Crystal & Symmetry & Method & Remark & Formation enthalpy [eV/atom] & experimental value \\
\hline
MnP-type PtGe & Pnma & PBEsol & - & -0.5 & formation enthalpy = -91 kJ/mol (by direct synthesis calorimetry) \\
Hg2SSe & P3m1, No. 156 & PBE & doubtful: it includes the strain energy of another functional's geometry & -0.2 & - \\
InN6Sc5 & C2/m, No. 12 & PBE & doubtful: it includes the strain energy of another functional's geometry & -1.5 & - \\
FNV & Cmmm, No. 65 & PBEsol & not the ground state & -1.4 & - \\
TaW7 & Cmmm, No. 65 & r²SCAN & - & 0.0 & - \\
ThFe4Al8 & I4/mmm & AM05 & doubtful: it includes the strain energy of another functional's geometry & -0.4 & - \\
Pt2SnTaTe8 & P2/m, No. 10 & vdW-DF-C09 & - & -0.2 & - \\
BrNa2PRb2 & P4mm, No. 99 & PET-MAD-S 1.6 (machine-learned potential) & - & -0.9 & - \\